WMoSi4 in C2/m; DFT-LDA; volume per atom: 13.1 Å³ per atom
TiHfY2O7 in C2/m, no. 12, 0% unlike-species pairs, C2/m ordering; WC; volume per atom: 15.3 Å³ per atom
Ni6PtFe in P4/mmm, no. 123, (001) in-plane biaxial strain of -3%; PET-OMat-S (machine-learned potential); volume per atom: 11.2 Å³ per atom
Pb2Mg2Ba in P4/nmm, no. 129, (001) in-plane biaxial strain of +1.5%; DFT (PBEsol); volume per atom: 30.2 Å³ per atom [experimental value: unstrained Pb2Mg2Ba (P4/nmm): volume 30.27 Å³/atom (diffraction)]
Hf2ZrMoN4 in P4mm, at 2 GPa; r2SCAN meta-GGA; volume per atom: 11.3 Å³ per atom
Ti2ZrBa3O9 in Pmm2, no. 25, +1% axial strain in the [001] direction; DFT (PBEsol); volume per atom: 13.5 Å³ per atom
TiTa2C3 in C2/m, no. 12; DFT (PBEsol); volume per atom: 10.6 Å³ per atom
1T-SnSe2 in P-3m1; PBE+D3(BJ); volume per atom: 25.6 Å³ per atom [experimental value: volume 25.74 Å³/atom (diffraction)]
B2 nickel monoaluminide, -2% axial strain in the [110] direction; DFT (PBE); volume per atom: 12.0 Å³ per atom [experimental value: unstrained NiAl (Pm-3m): volume 11.96 Å³/atom (diffraction)]
AgBiGe2P4 in I-4, -1% biaxial strain in the (001) plane; SevenNet-0 (machine-learned potential); volume per atom: 23.8 Å³ per atom
hexagonal close-packed yttrium; DFT (PBE); volume per atom: 32.8 Å³ per atom [experimental value: volume 33.18 Å³/atom (diffraction)]
SrHfSb6 in Cm, at 1.5 GPa; MACE-MPA-0 (machine-learned potential); volume per atom: 27.5 Å³ per atom
ZnMgO2 in P-4m2, no. 115; DFT-LDA; volume per atom: 11.5 Å³ per atom
WNbS3Se in P3m1, no. 156, (0001) in-plane biaxial strain of -2.4%; PBE+D3(BJ); volume per atom: 17.8 Å³ per atom
rutile SnO2 in P42/mnm, +1% biaxial strain in the (001) plane; rigid-ion Morse (force field); volume per atom: 12.1 Å³ per atom [experimental value: unstrained SnO2 (P42/mnm): volume 11.97 Å³/atom (diffraction)]
SnO in Pmn21, -2.4% biaxial strain in the (010) plane; DFT-LDA; volume per atom: 17.1 Å³ per atom [experimental value: unstrained SnO (P4/nmm): volume 17.48 Å³/atom (diffraction)]
C15 Al2Sr; r2SCAN meta-GGA; volume per atom: 23.5 Å³ per atom
MnAu in Pm-3m, +0.5% uniaxial strain along [001]; DFT-LDA; volume per atom: 15.0 Å³ per atom
TaCuS3 in Pnma, no. 62; DFT (PBEsol); volume per atom: 19.0 Å³ per atom [experimental value: volume 19.80 Å³/atom (diffraction)]
Mo2W2S3Se5 in P3m1, no. 156; PBE+D3(BJ); volume per atom: 18.9 Å³ per atom
hexagonal zinc selenide, (0001) in-plane biaxial strain of +1.5%; PET-MAD-S 1.6 (machine-learned potential); volume per atom: 23.3 Å³ per atom [experimental value: unstrained ZnSe (P63mc): volume 22.39 Å³/atom (diffraction)]
SnZrSr2S6 in P-3m1, no. 164; DFT (PBE); volume per atom: 25.2 Å³ per atom
Ta2LuLaO8 in C2, no. 5, (100) in-plane biaxial strain of -1.2%; MACE-MPA-0 (machine-learned potential); volume per atom: 12.8 Å³ per atom
calcite (calcium carbonate), (0001) in-plane biaxial strain of -0.8%; r2SCAN+D4; volume per atom: 12.2 Å³ per atom [experimental value: unstrained CaCO3 (R-3c): volume 12.26 Å³/atom (diffraction)]
thortveitite-type Mg2As2O7 in C2/m; MACE-MPA-0 (machine-learned potential); volume per atom: 12.4 Å³ per atom [experimental value: volume 11.77 Å³/atom (diffraction)]
B2 ZnAu, under an applied pressure of 15 GPa; DFT (PBE); volume per atom: 14.7 Å³ per atom [experimental value: ZnAu (Pm-3m) at ambient pressure: volume 15.48 Å³/atom (diffraction)]
Al2In2NAs3 in R3m, no. 160; GFN1-xTB (tight binding); volume per atom: 21.1 Å³ per atom
HfTiO4 in I-4m2, at 5 GPa; DFT-LDA; volume per atom: 12.0 Å³ per atom
Ge2Si in I-4m2, no. 119; GFN1-xTB (tight binding); volume per atom: 23.5 Å³ per atom
SnIn7Cu4 in P-43m, no. 215; MACE-MPA-0 (machine-learned potential); volume per atom: 22.1 Å³ per atom
SiGe in P3m1, no. 156; PET-OMat-S (machine-learned potential); volume per atom: 22.0 Å³ per atom
WMoBi2Cl2 in P-6m2; rVV10; volume per atom: 23.2 Å³ per atom